{"compound": "rock-salt EuO", "method": "r2SCAN", "heat of formation [eV/atom]": -3.04, "expt.": "formation enthalpy -607.92 kJ/mol (298 K)"}
{"compound": "ZrW2O8", "space_group": "P213", "method": "revPBE+D3", "remark": "D3 may have made this false", "heat of formation [eV/atom]": -2.36}
{"compound": "α-Sr3(PO4)2", "space_group": "R-3m", "method": "HSEsol", "heat of formation [eV/atom]": -3.11, "expt.": "formation enthalpy -985.4 kcal/mol (298 K)"}
{"compound": "alpha-BiTaO4", "method": "BEEF-vdW", "heat of formation [eV/atom]": -2.24}
{"compound": "CsInCl3", "space_group": "I4/m", "method": "SCAN", "heat of formation [eV/atom]": -1.74}
{"compound": "corundum-type Co4Nb2O9", "method": "BLYP", "heat of formation [eV/atom]": -1.72}
{"compound": "Ba4Au3Ge20", "space_group": "Pm-3n", "method": "revPBE+D3", "heat of formation [eV/atom]": -0.34}
{"compound": "delta-CsPbI3", "space_group": "Pnma", "method": "SCAN", "heat of formation [eV/atom]": -1.13, "expt.": "formation enthalpy -538.9 kJ/mol (solution calorimetry in DMSO)"}
{"compound": "K2AgVS4", "space_group": "Fddd", "method": "r2SCAN+D3", "heat of formation [eV/atom]": -1.11}
{"compound": "FeAl2O4", "space_group": "Fd-3m", "method": "r2SCANh", "heat of formation [eV/atom]": -2.83, "expt.": "formation enthalpy -1966.5 kJ/mol (hercynite, 298 K)"}
{"compound": "CsAg5Te3", "space_group": "P4_2/mnm", "method": "BLYP", "remark": "it relaxed far from the starting structure", "heat of formation [eV/atom]": -0.33}
{"compound": "RhAs3", "space_group": "Im-3", "method": "B3LYP", "heat of formation [eV/atom]": -0.47}
{"compound": "full-Heusler Ru2TiGe", "method": "MS2", "heat of formation [eV/atom]": -0.82}
{"compound": "La3Ni", "space_group": "Pnma", "method": "MACE-MPA-0 (a learned potential that was trained on PBE), at its own relaxed structure and not DFT's", "heat of formation [eV/atom]": -0.20, "expt.": "formation enthalpy -52.1 kJ/mol"}
{"compound": "EuCdGeSe4", "space_group": "Ama2", "method": "revPBE+D3", "heat of formation [eV/atom]": -0.88}
{"compound": "Pb2NbO2(SeO3)2Cl", "space_group": "P2_1", "method": "PBE0", "heat of formation [eV/atom]": -1.46}
{"compound": "BeAlSiO4(OH)", "space_group": "P2_1/c", "method": "vdW-DF-cx", "heat of formation [eV/atom]": -2.66, "expt.": "formation enthalpy -2533 kJ/mol (euclase, 298 K)"}
{"compound": "chiral clathrate Ba6Ge25", "method": "PBE+D3", "heat of formation [eV/atom]": -0.33}
{"compound": "AuGa2", "space_group": "Fm-3m", "method": "LAK", "heat of formation [eV/atom]": -0.16}
{"compound": "RbTi2(PO4)3", "space_group": "R-3c", "method": "rVV10", "heat of formation [eV/atom]": -2.66}
{"compound": "ZnSe", "method": "B3LYP", "heat of formation [eV/atom]": -0.92, "expt.": "formation enthalpy -164.54 kJ/mol (298 K)"}
{"compound": "Eu2ZnGe2OS6", "space_group": "P-42_1m", "method": "vdW-DF-cx", "heat of formation [eV/atom]": -1.30}
{"compound": "LiGaO2", "space_group": "Pna21", "method": "revPBE+D3", "heat of formation [eV/atom]": -2.03}
{"compound": "Cr23C6", "space_group": "Fm-3m", "method": "optB86b-vdW", "heat of formation [eV/atom]": -0.12, "expt.": "formation enthalpy -87.2 kcal/mol (298 K)"}
{"compound": "Zn2GeO4", "space_group": "R-3", "method": "LDA", "heat of formation [eV/atom]": -1.82}
{"compound": "PrAlO3", "space_group": "R-3c", "method": "B3LYP", "heat of formation [eV/atom]": -3.54}
{"compound": "vysotskite (PdS)", "space_group": "P4_2/m", "method": "PBE", "heat of formation [eV/atom]": -0.38, "expt.": "formation enthalpy -18 kcal/mol (298 K)"}
{"compound": "Ta4AlC3", "space_group": "P6_3/mmc", "method": "rev-vdW-DF2", "heat of formation [eV/atom]": -0.56}
{"compound": "Ni2HfGa", "space_group": "Fm-3m", "method": "AM05", "heat of formation [eV/atom]": -0.59}
{"compound": "TmZn", "space_group": "Pm-3m", "method": "BLYP", "heat of formation [eV/atom]": -0.37}
{"compound": "Nowotny–Juza LiCdP", "method": "revPBE", "heat of formation [eV/atom]": -0.47}
{"compound": "L12 ErPt3", "method": "vdW-DF-cx", "heat of formation [eV/atom]": -1.09, "expt.": "formation enthalpy -370 kJ/mol (give or take 0.019, by direct synthesis calorimetry)"}